Simulation summary

TiZrTaSe6 [P3m1], -3% biaxial strain in the (0001) plane | GAM | electronic density of states near the Fermi level (within about 0.2 eV): 0.394 states/eV per atom
rhombohedral TiSiC2 [R3m] | r2SCAN | calculated electronic band gap: 0.91 eV
rhombohedral RbBiCl6 [R-3m] | HSEsol | calculated electronic band gap: 1.76 eV
Gd2Ag2In [P4/mbm] | HSE06 | lowest optical phonon frequency at Γ (imaginary shown as negative): 50.13 cm-1
rhombohedral Mo3S5Se [R3] | HSE06 | calculated direct gap Eg,dir: 1.166 eV
trigonal ordered Sb2S1.5SeTe0.5 [P3m1] | HSE06+D3 | calculated electronic band gap: 0.68 eV
hexagonal ordered Li3As0.5P0.5 [P-6m2] | RPA@r²SCAN (remark: doubtful: it includes the strain energy of another functional's geometry) | ΔEf: -0.81 eV per atom
cubic AgRu [Pm-3m] | PBEsol+DMFT | maximum long-time d-shell magnetic moment in the paramagnetic phase: 0.474 Bohr magnetons | largest unscreened (instantaneous) d-shell local moment: 1.674 Bohr magnetons | QP mass enhancement: 1.455
orthorhombic BaFePtP2 [F222], ε = -4.5% along [110], all other strain components zero | HSE12 | calculated electronic band gap: 0.00 eV
monoclinic Cs2AsGeH [P21/m] | HSE06 | calculated electronic band gap: 0.94 eV
tetragonal calcium silicon nitride (CaSiN2) [P4/nmm] | HSE06 | atomic volume: 11.4 Å³ per atom [experimental value: CaSiN2 (Pbca): volume 12.11 Å³/atom (150 K, diffraction)]
cubic FeIr7 [Fm-3m] | HSE06 | net magnetization: 0.00 μ_B/atom
monoclinic IrCo4 [C2/m], uniaxially strained by -0.8% along [100] | PBEsol | electronic density of states near the Fermi level (within about 0.2 eV): 1.503 states/eV per atom | spin polarization P close to the Fermi level: -19.16 % | maximum spin magnetic moment on a single atom: 1.492 Bohr magnetons | elastic strain energy: 0.931 meV per atom | uniaxial stress (tension positive): -3.048 GPa
trigonal CaIrRhO6 [P-31m] | SOGGA | atomic volume: 12.5 Å³ per atom
TiSSe [I212121], +2% uniaxial strain along [010], other dimensions held | PBEsol | εs: 12.2
orthorhombic MgCd2Y3Au2Ag [Amm2], Amm2 configuration, 33% heteroatomic pairs | HSE06 (remark: doubtful: it includes the strain energy of another functional's geometry) | ΔEf: -0.62 eV per atom
C3H6N8 [P-1] | HSEsol | calculated direct gap Eg,dir: 5.238 eV | hole effective mass (harmonic mean over directions): 2.532 m_0
rhombohedral Al6MoO12 [R-3] | LDA | calculated electronic band gap: 2.56 eV
hexagonal Ti2AlN [P63/mmc], biaxially strained by +0.75% in the (11-20) plane | MACE-MPA-0 (machine-learned potential) | atomic volume: 13.3 Å³ per atom
tetragonal LaCuV2O7Cl [P4/mmm] | PBEsol+DMFT (remark: doubtful: differences from other cells or methods may come from unequal k-meshes, smearings or other settings) | calculated electronic band gap: 0.68 eV
tetragonal ZrTa5Si4 [P4/m] | PET-OMat-S (machine-learned potential) | shear modulus (VRH average): 110.2 GPa | VRH-averaged elastic modulus E: 277.6 GPa | elastic tensor component C11: 339.7 GPa | elastic tensor component C12: 113.7 GPa | elastic tensor component C13: 131.2 GPa | elastic tensor component C33: 301.4 GPa
orthorhombic Ga2Sn4BiAs [Aem2], biaxially strained by +1.2% in the (001) plane | LDA | electronic density of states near the Fermi level (within about 0.4 eV): 0.170 states/eV per atom
orthorhombic Mn2FeSn3 [Cmmm] | PBEsol | shear modulus (VRH average): 73.14 GPa | VRH-averaged elastic modulus E: 183.8 GPa | Hill-averaged Poisson ratio: 0.256 | aggregate compressional wave velocity VP: 5.211 km s⁻¹ | polycrystalline shear wave velocity: 2.983 km s⁻¹ | ΘD (elastic): 379.5 K
Y3RuSn3Ge2 [P-62m] | r2SCAN | ΔEf: -0.68 eV per atom
monoclinic Ca2Si3O8 [C2/m], biaxially strained by +0.5% in the (001) plane | HSE06+BSE | optical reflectivity at a wavelength of 589 nm: 8.637 % | refractive index at 589 nm: 1.832
rhombohedral ordered GeS0.25Te0.75 [R3m] | MACE-MPA-0 (machine-learned potential) | ΔEf: -0.14 eV per atom
orthorhombic ordered Li4Sn0.5Ge0.5O4 [Amm2] | GW (G0W0@r²SCAN) | strong-absorption onset (α = 10 μm⁻¹): 6.363 eV | optical reflectivity at a wavelength of 589 nm: 5.947 % | refractive index at 589 nm: 1.645 | extinction coefficient at 589 nm: 0.000 | refractive index at 193 nm: 1.995 | extinction coefficient at 193 nm: 0.170
C8H6S2 [P21/c], -0.75% uniaxial strain along [001] | rVV10 | conduction-band effective mass: 2.67 m_0
rhombohedral PbAl2ZrO6 [R32] | r2SCAN | hole effective mass (harmonic mean over directions): 1.282 m_0
ST12 silicon | HSE06 | calculated direct gap Eg,dir: 2.014 eV | median energy of optical excitations: 3.753 eV [experimental value: Si (phase not stated): smallest direct gap 3.4 eV (4.2 K, at the Γ point)]
Ti2Sn [P63/mmc], +2.4% shear strain between [1-100] and [0001] | PBEsol | elastic strain energy: 1.713 meV per atom | shear stress: 1.288 GPa
tetragonal TaAuCu [P4/nmm] | PET-OMat-S (machine-learned potential) | lowest optical phonon frequency at Γ (imaginary shown as negative): 35.50 cm-1